Experiment gives ZnSiP2 (I-42d) a bulk modulus of 97.5 GPa (powder). At the PBE0 level, chalcopyrite ZnSiP2 in I-42d, tetragonal shows a B0 of 93 GPa. According to PBE0, CuSiO3·H2O in R-3 has a B0 of 99 GPa.